Simulation summary

When BaSr4N2Se2 (space group C2/m) (cell parameters taken from BaSr4N2S2) is calculated with PBEsol (remark: without LO-TO splitting), the highest zone-center phonon frequency is 384 cm⁻¹.
When SrLaAu2P2 (space group P-3m1) (cell parameters taken from SrLaPt2P2) is calculated with HSE06 (remark: without LO-TO splitting), the highest zone-center phonon frequency is 309 cm⁻¹.
When Bi2O2Te (space group I4/mmm) (+1.6% biaxial strain in the (110) plane) is calculated with MACE-MPA-0 (machine-learned potential) (remark: without LO-TO splitting), the highest zone-center phonon frequency is 409 cm⁻¹.
When ordered Cd0.2Zn0.8Se (space group R3m) ((0001) plane strained biaxially by -0.75%) is calculated with r²SCAN (remark: without LO-TO splitting), the highest zone-center phonon frequency is 242 cm⁻¹.
We ran r²SCAN on LiNa2SbSeS3 (space group Cm) (remark: without LO-TO splitting) and found that its highest zone-center phonon frequency is 385 cm⁻¹.
When GaN (shear strain of +2.25% between the [1-100] and [11-20] directions) is calculated with PBEsol (remark: without LO-TO splitting), the highest zone-center phonon frequency is 677 cm⁻¹. In the lab, unstrained GaN (P63mc) shows a highest zone-centre phonon of 692 cm⁻¹ (300 K, inelastic x-ray scattering).
We ran PBEsol on SrYSi (space group P4/nmm) (remark: without LO-TO splitting) and found that its highest zone-center phonon frequency is 236 cm⁻¹.
We ran r²SCAN on ordered Hf0.5Zr0.5TiAs (space group I4mm) (under an applied pressure of 2.5 GPa) (remark: without LO-TO splitting) and found that its highest zone-center phonon frequency is 366 cm⁻¹.
When Ta3MoSi2 (space group Fmm2) is calculated with MACE-MPA-0 (machine-learned potential) (remark: without LO-TO splitting), the highest zone-center phonon frequency is 331 cm⁻¹.
When Ca2NBr (space group R3m) is calculated with r²SCAN (remark: without LO-TO splitting), the highest zone-center phonon frequency is 425 cm⁻¹.
We ran r²SCAN on In2Al2P3As (space group R3m) (+3% biaxial strain in the (0001) plane) (remark: without LO-TO splitting) and found that its highest zone-center phonon frequency is 433 cm⁻¹.
When AuAgCuZn (space group F-43m) is calculated with PET-OMat-S (machine-learned potential) (remark: without LO-TO splitting), the highest zone-center phonon frequency is 161 cm⁻¹.
When ordered Ta0.8Nb0.2W (space group P4/mmm) is calculated with r²SCAN (remark: without LO-TO splitting), the highest zone-center phonon frequency is 244 cm⁻¹.
We ran HSE06 on ScZr2MgN (space group P4/mmm) (cell parameters taken from ScZr2ZnN) (remark: without LO-TO splitting) and found that its highest zone-center phonon frequency is 591 cm⁻¹.
When Pt4Ag (space group I4/m) is calculated with HSE06 (remark: without LO-TO splitting), the highest zone-center phonon frequency is 190 cm⁻¹.
We ran PET-OMAD-S (machine-learned potential) on ScMoN3 (space group Cmcm) (remark: without LO-TO splitting) and found that its highest zone-center phonon frequency is 916 cm⁻¹.